Calculated properties

formula  space group  method  bulk modulus [GPa]  measured
La2Mn3ZnGe4  P-4m2, #115  r2SCAN  80  -
Ga2Zr5N3  R-3m, #166  r2SCAN  170  -
MgHgSn2P4  I-4, #82  r²SCAN+rVV10  67  -
BaBe2P2  I4/mmm, #139  r2SCAN  71  -
TlInS2-III  P63/mmc  r2SCAN  53  -
Ti3Sn7O20  Cmmm, #65  r2SCAN  216  -
Sn5Se6  C2/m, #12  r²SCAN+rVV10  45  -
FeTiO3  Cc  r²SCAN+U  180  FeTiO3 (ilmenite, R-3): bulk modulus = 177 GPa (K' fixed at 4, high-pressure X-ray diffraction)
Ba2Ca2P2O  I4/mmm  r²SCAN+rVV10  55  -
raspite (PbWO4)  -  r²SCAN+U  60  PbWO4 (I41/a): bulk modulus = 67 GPa
TiGaAl  I41/amd  r2SCAN  117  -
Ba2Sn2Bi  Cmmm, #65  r2SCAN  34  -
HfN  P63/mmc, #194  r2SCAN  273  HfN (Fm-3m): bulk modulus = 260 GPa
Sr6HfO8  Fm-3m, #225  r²SCAN+rVV10  97  -
ZrW3N4  Pm-3m, #221  r2SCAN  344  -
Ni3V2O8  Cmce  r2SCAN  146  bulk modulus = 139 GPa (orthorhombic kagome staircase, 298 K, third-order Birch-Murnaghan fit, synchrotron X-ray diffraction)